Calculated properties

PET-OMat-S (machine-learned potential) run on BiAsO₄ [Pbcn] finished: volume = 13.6 Å^3/atom [lab value: BiAsO4 (P21/c): volume = 13.35 Å³/atom (diffraction)]
HISS run on Mg₄SSe₂Te [Pmm2] finished: average electron effective mass = 0.26 mₑ
GW (G0W0 from HSE06) run on Ag₂CaGeS₄ [I222], +0.75% uniaxial deformation along [100] finished: computed bandgap energy = 1.60 eV
r²SCAN+D3(BJ) run on TiMoReS₆ (titanium molybdenum rhenium sulfide) [Cm], external pressure of 1.5 GPa finished: lowest optical phonon frequency at Γ (imaginary shown as negative) = 117.6 1/cm
DFT-r2SCAN run on InCdSbSe [R3m], same cell size and shape as CdInAsSe finished: computed direct gap E_g,dir = 0.202 eV
DFT-HSE06 run on Cd₃HgZn₂Se₆ (cadmium mercury zinc selenide) [Cm] finished: formation energy = -0.70 eV per atom
PET-OMAD-S+D3(BJ) (machine-learned potential) run on Pb₂HgMgAs₃P [P1] finished: lowest optical phonon frequency at Γ (imaginary shown as negative) = 25.83 1/cm
vdW-DF2 run on Ba₂LaTaO₆ (barium lanthanum tantalum oxide) [C2/m] finished: volume = 17.4 Å^3/atom
DFT-r2SCAN run on intermetallic Mg₂LaZnHg [Cmcm] finished: formation energy = -0.34 eV per atom
DFT-PBEsol run on intermetallic Ca₂AuSn [P4/mmm] finished: D(E) averaged from about 0.2 eV below to about 0.2 eV above E_F = 0.433 states/eV per atom, Voigt–Reuss–Hill shear modulus = 26.71 GPa, E_Hill = 67.92 GPa, elastic modulus C11 = 77.13 GPa, elastic modulus C12 = 28.62 GPa, elastic modulus C13 = 39.10 GPa
HISS run on LiZn₂AlSe₄ (lithium zinc aluminum selenide) [I4̄2m] finished: lowest optical phonon frequency at Γ (imaginary shown as negative) = 81.93 1/cm
DFT-r2SCAN run on InZr2Ti [P4/mmm] finished: D(E) averaged from about 0.2 eV below to about 0.2 eV above E_F = 0.921 states/eV per atom, average Fermi velocity = 2.961 10⁵ m/s, unscreened plasma energy averaged over polarisation directions = 4.190 eV, ω_p (basal plane) = 4.353 eV, free-carrier plasma energy in the c direction = 3.843 eV, ⟨ρλ⟩ (orientational average) = 12.06 10⁻¹⁶ Ω m²
DFT-r2SCAN run on Ti₄SiC₃ [Pm3̄m] finished: formation energy = -0.53 eV per atom
HISS run on intermetallic Ru₂CoCu [R3̄m] finished: computed bandgap energy = 0.00 eV
MACE-MPA-0 (machine-learned potential) run on intermetallic ZnTiIrGa [F4̄3m] finished: lowest optical phonon frequency at Γ (imaginary shown as negative) = 104.2 1/cm
DFT-r2SCAN run on HfNi5 [Cmmm] finished: density ρ = 10.98 g/cc, mean nearest-neighbour (NN) spacing = 2.490 Å, cell length a = 3.646 Å, unit cell dimension b = 10.71 Å, c = 3.654 Å, mean distance between the hafnium site and the 12 closest atoms = 2.596 Å
HISS run on Hg₃CdTe₂Se₂ [C2] finished: volume = 31.5 Å^3/atom
PBEsol on HSE06 bands+SOC run on NaMgP (sodium magnesium phosphide) [P4/nmm] finished: μ_n (directional avg., T = 300 K) = 147.9 cm2/V·s, μ_n (⊥ c, T = 300 K) = 171.9 cm2/V·s, electron mobility (∥ c, 300 K) = 99.99 cm2/V·s, hole mobility at 300 K averaged over x, y and z = 13.01 cm2/V·s, in-plane (ab) hole mobility at 300 K = 16.59 cm2/V·s, hole drift mobility μ_p (∥ c, T = 300 K) = 5.862 cm2/V·s
PET-OMAD-S (machine-learned potential) run on intermetallic TaRh₂ [Cmmm] finished: lowest optical phonon frequency at Γ (imaginary shown as negative) = 88.86 1/cm
r²SCAN+rVV10 run on BaZnO₂ (barium zinc oxide) [P3₁21], -1% uniaxial deformation along [11̄00] finished: strain-induced change in total energy = 0.468 meV atom⁻¹, axial stress under uniaxial loading (tensile positive) = -0.882 GPa
DFT-HSE06 run on YRhPtPd [Pmmm], on the lattice of ScRhPtPd finished: D(E) averaged from about 0.2 eV below to about 0.2 eV above E_F = 0.753 states/eV per atom, average Fermi velocity = 4.523 10⁵ m/s
DFT-HSE06 run on BaCdTe2 [I-4m2], on the lattice of BaCuTe2 finished: D(E) averaged from about 0.2 eV below to about 0.2 eV above E_F = 0.118 states/eV per atom
DFT (LDA) run on Zr₃SSe₅ [P3m1] finished: volume = 23.4 Å^3/atom
DFT-r2SCAN run on Ir2CoNiGe8 [I4/mmm] finished: formation energy = -0.14 eV per atom